| compound | symmetry | case | experimental value | functional | remark | theoretical energy band gap [eV] |
|---|---|---|---|---|---|---|
| Sc3GaO6 | R3 | on the lattice of In3GaO6 | - | optB88-vdW | - | 4.1 |
| Bi3As3Te4Se2 | P3m1, #156 | on the lattice of Bi3Sb3Te4Se2 | - | HSE06 hybrid DFT | doubtful: the step to a band edge, which was taken from another method's bands, may not hold here | 0.4 |
| ReO3-type molybdenum trioxide | Pm-3m, #221 | on the lattice of OsO3 | unstrained MoO3 (Pnma): band gap 2.8 eV (powder, diffuse reflectance) | HSEsol | doubtful: the step to a band edge, which was taken from another method's bands, may not hold here | 0.8 |
| CrB-type ZrAl | - | - | band gap 0 eV (metallic, no gap) | r2SCAN meta-GGA | - | 0.0 |
| Ga2AlPAs2 | I-4m2 | - | - | GW (G0W0 from PBE) | - | 1.9 |
| ZnAsS | Pnma, #62 | - | - | r2SCAN meta-GGA | - | 0.0 |
| germanium monosulfide (GeS) | R3m, #160 | - | GeS (orthorhombic distorted rocksalt, Pnma): band gap 1.7 eV | DFT (PBEsol) | - | 0.4 |
| lithium oxide (Li2O) | Pn-3m, #224 | - | Li2O (Fm-3m): band gap 8.0 eV | r2SCAN meta-GGA | - | 3.3 |